DFT results

| Formula | Space group | Case | Theory | Result | observed |
|---|---|---|---|---|---|
| delafossite CuInO2 | R-3m | - | HSEsol | calculated band-gap energy 1.47 eV | - |
| MgAl₂HfO₆ | P3̄m1, trigonal | - | PBEsol | effective mass of electrons 1.56 m₀ | - |
| Ga₂CS | R3m, rhombohedral | [0001] axis strained uniaxially by +2% | rev-vdW-DF2 | calculated band-gap energy 0.83 eV | - |
| zinc-blende CdS | F-43m | +1.5% uniaxial strain along [001] | B3LYP | calculated E_g (direct) 2.350 eV | unstrained CdS (sphalerite, F-43m): band gap = 2.42 eV (298 K) |
| ordered SrCuSi₀.₅Ge₀.₅ | Pmm2, orthorhombic | - | PET-OMat-S (machine-learned potential) | formation enthalpy -0.37 eV atom⁻¹ | - |
| BaEuSi₄ | P3̄m1, trigonal | - | LDA (VWN) | calculated band-gap energy 0.00 eV | - |
| Re2S3Se | P-3m1 | - | PBE+D3(BJ) | formation enthalpy -0.31 eV atom⁻¹ | - |
| PdCoB2 | P21/m | - | PET-OMat-S (machine-learned potential) | cell volume per atom 9.2 Å³/atom | - |
| Co₃Ni₂Si₁₀ | Immm, orthorhombic | (100) plane strained biaxially by -1% | GFN1-xTB (tight binding) | cell volume per atom 13.9 Å³/atom | - |
| NaCl-type caesium hydride | - | - | rev-vdW-DF2 | cell volume per atom 32.1 Å³/atom | volume = 32.40 Å³/atom (diffraction) |
| Ru2FeTa | Fm-3m | - | PET-OMat-S (machine-learned potential) | formation enthalpy -0.16 eV atom⁻¹ | - |
| CoTi₂ | Fm3̄m, cubic | - | r2SCAN | cell volume per atom 16.0 Å³/atom | CoTi2 (Fd-3m): volume = 12.70 Å³/atom (diffraction) |